Calculated properties

GeBi$_{2}$Te$_{4}$ [R-3m] / r2SCAN+rVV10 / V/N: 32.5 A^3/atom [experimental value: volume 29.61 Å³/atom (diffraction)]
BaSrSnPbO$_{6}$ [Pmm2] / r2SCAN (remark: doubtful) / calculated minimum direct energy gap: 0.283 eV
Mo$_{10}$Ge$_{3}$Si$_{3}$ [Fmm2], -1.2% [100] uniaxial strain / PBE / average DOS within approximately ±0.4 eV of the Fermi level: 0.633 states/eV per atom / energy difference ΔE with respect to the unstrained lattice: 2.056 meV atom⁻¹ / uniaxial stress (+ tensile, − compressive): -3.688 GPa
SnGeN$_{2}$ [Ima2], (001) plane strained biaxially by -0.75% / PBE0@PBE / calculated energy gap: 1.83 eV
rock-salt tin selenide [Fm-3m] / PBE / Hill shear modulus: 29.45 GPa / E$_{VRH}$: 73.54 GPa / stiffness matrix element C11: 123.5 GPa / stiffness matrix element C12: 11.31 GPa / stiffness matrix element C44: 18.55 GPa / Voigt-Reuss-Hill Poisson ratio ν$_{VRH}$: 0.248 [experimental value: SnSe (Pnma): shear modulus 9.7 GPa (ultrasonic pulse echo); SnSe (α, Pnma): Young's modulus 39 GPa, Poisson's ratio 0.22]
MnCuZnAl [P4mm] / PBE / net magnetization: 0.63 μB/atom
Sn$_{2}$GeSi [I2$_{1}$2$_{1}$2$_{1}$] / PET-OMat-S (machine-learned potential) (remark: without LO-TO splitting) / highest optical phonon frequency at Γ: 339 cm⁻¹
Ho$_{3}$Ni$_{2}$P$_{6}$ [I4/mmm] / PBE / heat of formation: -0.84 eV per atom